Compound; Symmetry; System; Theory; Remark; Result; experimental value
Co8FeS8; Fm-3m; double counting: fixed, kelvin: 600; PBEsol+DMFT at 600 K with a fixed double counting, paramagnetic; -; "DMFT gap in the paramagnetic phase 0.0 eV; m*/m_DFT from DMFT 1.5; electronic specific heat coefficient γ per formula unit from dynamical mean-field theory 27.4 mJ/(mol K²); largest dynamically screened local magnetic moment along a single axis in the paramagnetic phase (DMFT) 0.2 μ_B; largest DMFT instantaneous on-site magnetic moment (z component) 1.64 μ_B"; -
Ca2(CN2)Te; C2/m; -; a fit to the RPA's screening (on r2SCAN's bands); -; reciprocal screening length 1.25 Å⁻¹; -
hexagonal Ti2Fe3Si; P63/mmc; -; r2SCAN; -; "shear modulus G 112 GPa; Young's modulus (Y) 274 GPa"; -
cubic CsLiTl2Cl6; F-43m; -; rev-vdW-DF2; -; ΔHf -1.4 eV per atom; -
tetragonal La2CdSb4; P-4m2; -; r2SCAN; -; incompressibility 56 GPa; -
cubic AgNiF3; Pm-3m; -; PBE; -; "highest magnetic moment on any atom 1.55 μ_B; μ0M 0.00 T; energetic preference for ferromagnetism over the lowest-lying alternative ordering -198 meV per magnetic atom"; -
tetragonal Mn2Th4Sb3N4; I4/mmm; -; r2SCAN; -; magnetic moment 0.0 μ_B/atom; -
double perovskite La2CoFeO6; P21/c; -; r2SCAN; -; magnetic moment 0.7 μ_B/atom; -
cubic Mn7O8; Fm-3m; -; r2SCAN+U; -; calculated direct band gap 1.39 eV; -
monoclinic CuSe2O5 (copper(II) diselenite); C2/c; -; r2SCAN; -; calculated energy gap 1.8 eV; -
hexagonal MgMn6P4; P-6m2; -; PBE; -; magnetic moment 0.0 μ_B/atom; -
α-zinc dichloride; -; -; HSE06; -; calculated energy gap 5.6 eV; -
trigonal Sc2H; P3m1; -; PBE; -; "theoretical density 2.92 g/cc; cohesive energy 3.83 eV per atom; density of states at the Fermi level 0.83 per eV per atom"; -
Li3Mn6As5; Imm2; -; r2SCAN; -; magnetic moment 0.0 μ_B/atom; -
monoclinic LiOH·H2O; Cm; -; r2SCAN+rVV10; -; calculated energy gap 5.2 eV; -
cubic K2NaPuF6; Fm-3m; -; r2SCAN; the magnetic order is undecided; magnetic moment 0.5 μ_B/atom; -
cubic Ca3AsCl3; Pm-3m; -; r2SCAN+rVV10; -; ΔHf -2.4 eV per atom; -
chalcopyrite lithium aluminum ditelluride; -; -; HSEsol; -; magnetic moment 0.0 μ_B/atom; -
hexagonal V3B4P; P-6m2; -; PBE; -; calculated energy gap 0.0 eV; -
hexagonal NaAuTe; P63/mmc; -; r2SCAN+rVV10; -; mean atomic volume 26 A^3/atom; volume = 25.54 Å³/atom (diffraction)
rhombohedral LiPF6 (lithium hexafluorophosphate); R-3; -; r2SCAN0; -; magnetic moment 0.0 μ_B/atom; -
tetragonal In2CrS4; I41/amd; -; r2SCAN; -; "theoretical density 4.49 g/cc; ΔE vs. competing phases 106 meV atom⁻¹; cohesive energy 3.61 eV per atom; density of states at the Fermi level 0.09 per eV per atom"; In2CrS4 (spinel, Fd-3m): density = 4.58 g/cm³ (X-ray density)
Ni9ZnAs2; I4/mmm; -; r2SCAN; the magnetic order is undecided; "highest magnetic moment on any atom 0.76 μ_B; μ0M 0.00 T; magnitude of the spin polarization at the Fermi level 0.0 %; energetic preference for ferromagnetism over the lowest-lying alternative ordering 0.0 meV per magnetic atom"; -
orthorhombic perovskite sodium magnesium trifluoride; -; -; PBE; -; mean atomic volume 12 A^3/atom; volume = 11.15 Å³/atom (4 K, diffraction)